Simulation summary

Li4UO5 [I4/m], +2.25% biaxial strain in the (001) plane, other dimensions held
functional: r2SCAN
total energy per atom referenced to zero strain: 5.306 meV per atom
avg. in-plane stress (+ = tension): 3.482 GPa

Kr (krypton) [Fm-3m], 3 GPa
functional: TASK
effective mass of electrons: 0.42 m_e
experiment: Kr (solid, Fm-3m) at ambient pressure: electron mass 0.5 m_e (from Wannier series of methyl iodide impurity, impurity absorption spectra)

AuBiTe [C2/c]
functional: BEEF-vdW
remark: doubtful: it includes the strain energy of another functional's geometry
formation energy from the elements: -0.09 eV/atom

CBrF3 (bromotrifluoromethane) [Cmc21]
functional: BEEF-vdW
V/N: 18.9 Å3/atom
experiment: CBrF3 (P21/c): volume 17.63 Å³/atom (2 K, diffraction)

La2CdS4 [Fd-3m]
functional: PBEsol
calculated lowest direct band-gap energy E_dir: 1.012 eV
experiment: La2CdS4 (Th3P4 type, I-43d): band gap 2.6 eV

Pb5MgSe3S3 [P4/mmm]
functional: PBEsol
elastic stiffness c33: 128.1 GPa
elastic stiffness c44: 14.79 GPa
polycrystalline Poisson's ratio ν (Hill average): 0.279
longitudinal sound velocity v_l (polycrystalline): 3.541 km/s
transverse acoustic velocity v_T in polycrystalline form: 1.961 km/s
θ_D from elastic constants: 219.5 K

PbMgSSe [R3m], 4 GPa
functional: r2SCAN
lattice constant a: 3.922 Å
unit-cell parameter c: 79.63 Å
calculated density: 6.434 g/cm^3
average nearest-neighbour interatomic distance: 2.755 Å
smallest first-neighbour distance of lead: 2.878 Å
maximum distance from Pb to its first-shell neighbors: 2.990 Å

TaNb6WC4 [P3m1], +1% biaxial strain in the (0001) plane
functional: HSE06
calculated bandgap: 0.00 eV